First-principles data

In the lab, In0.8Ga0.2P (alloy, F-43m) shows a band gap of 1.54 eV (single crystal, 300 K, direct, absorption). Within r²SCAN, orthorhombic ordered In₀.₈Ga₀.₂P [Imm2] is found to have a calculated Eg of 1.23 eV.
monoclinic SnHg₃Se₂Te₂ [Pm] was studied in r²SCAN (remark: doubtful: it includes the strain energy of another functional's geometry), where its formation energy from the elements equals -0.16 eV/atom.
A sheet of VSeTe (ε = +3% along the shortest lattice translation, zero transverse strain) was studied in PBEsol, where its magnetization M equals 0.33 μB per atom.
Within mBJ, Pb2ZrTiO6 [Pmm2] (remark: doubtful) is found to have an electron effective mass m* of 1.32 m_e.
Within PET-MAD-S 1.6+D3(BJ) (machine-learned potential), orthorhombic ordered Ga₀.₆Al₀.₄As₀.₄Sb₀.₆ [Imm2] is found to have a formation energy from the elements of -0.30 eV/atom.
Within non-SCC DFTB (tight binding), 4H-SiC (+0.5% (0001) biaxial strain) is found to have a strain energy of 0.858 meV atom⁻¹ and a direction-averaged in-plane stress σip (positive for tension) of 2.554 GPa.
tetragonal PtZnO₂ [P4/nmm] (-2.25% (001) biaxial strain) was studied in rev-vdW-DF2, where its calculated Eg equals 0.97 eV.
forsterite (Mg₂SiO₄) (+1.6% strain along [100], no Poisson relaxation) was studied in r²SCAN, where its electron effective mass m* equals 0.42 m_e.
GeSi5 [I-4m2] was studied in PBE (remark: without LO-TO splitting), where its highest Γ-point phonon frequency equals 488 cm⁻¹.
Within LDA, Ru3Cu [Pmm2] (on the lattice of Ru3Pt) is found to have a calculated Eg of 0.00 eV.
Measurements on GaN (P63mc) find a volume of 11.52 Å³/atom (diffraction). Within PBE+D3, hexagonal GaN is found to have an atomic volume of 11.7 Å^3/atom.
tetragonal BaTiO₃ (+1.5% (001) biaxial strain) was studied in PET-OMAD-S (machine-learned potential), where its frequency of the lowest Γ-point optical mode (negative values denote imaginary frequencies) equals -215.1 cm⁻¹.